DFT results

Within rev-vdW-DF2, a 2D form of orthorhombic SnGeSeTe (Pmc21) (4-layer slab) (remark: doubtful) is found to have an ionization potential of 4.38 eV.

Within GGA-PBEsol, the (0001) surface of beta-Ge3N4 (P63/m) (7.8 Å film) is found to have an ionization potential of 5.97 eV.

The (11-20) surface of PbCdSSe (P3m1) (4.1 Å film) was studied in r²SCAN, where its ionization potential equals 5.41 eV.

Within GGA-PBE, a thin (010)-oriented layer of ordered In0.5Al0.5N (around 12 Å in thickness, indices relative to the ordered structure's axes, outermost In exchanged for Sc) is found to have an ionization potential of 3.56 eV.

A 2D form of orthorhombic ScNbN2Br2 (Pmm2) (1 monolayer) was studied in LDA (remark: doubtful), where its ionization potential equals 7.13 eV.

A 2D form of monoclinic molybdenum tungsten sulfide (MoW2S6) (Cm) (1 monolayer) was studied in PBE+D3(BJ), where its ionization potential equals 5.73 eV.

The (110) surface of zinc-blende GaP (F-43m) (17.3 Å film) was studied in GGA-PBE, where its ionization potential equals 5.34 eV. Experimentally, the (110) surface of GaP (F-43m) has an ionisation energy of 6.01 eV ((110) face).

Within r²SCAN, the Se(P) defect in a sheet of PbPTe3 (substitution level 1/6) is found to have an ionization potential of 4.73 eV.

A (0001) slab of 4H-germanium (13.3 Å film with H-terminated surfaces) was studied in LDA, where its ionization potential equals 4.31 eV.

A 2D form of monoclinic ordered WS0.5Se1.5 (C2/m) (2-layer slab) was studied in LDA, where its ionization potential equals 5.65 eV.

A 2D form of orthorhombic antimony tritelluride (Pnma) (1 monolayer) was studied in PBE0@PBE, where its ionization potential equals 5.38 eV.

Within r²SCAN, a (010) slab of orthorhombic TiGeO4 (Cmmm) (slab thickness = 12.9 Å) is found to have an ionization potential of 8.17 eV.

The (10-10) surface of wurtzite ZnSe (P63mc) (3.5 Å film) was studied in PBEsol+D3(BJ), where its ionization potential equals 5.74 eV. In experiments on ZnSe (F-43m), the ionisation energy is 6.7 eV (sum of band gap and electron affinity).

Within PBE0@PBE, a (010) slab of orthorhombic sodium telluride (Pnma) (slab thickness = 4.8 Å) is found to have an ionization potential of 4.71 eV.

A (10-10) slab of trigonal lithium hexafluorozirconate (slab thickness = 12.9 Å) was studied in LAK, where its ionization potential equals 9.36 eV.

Within MS2, a 2D form of Ge3H (Br-terminated in place of the outermost H) is found to have an ionization potential of 5.67 eV.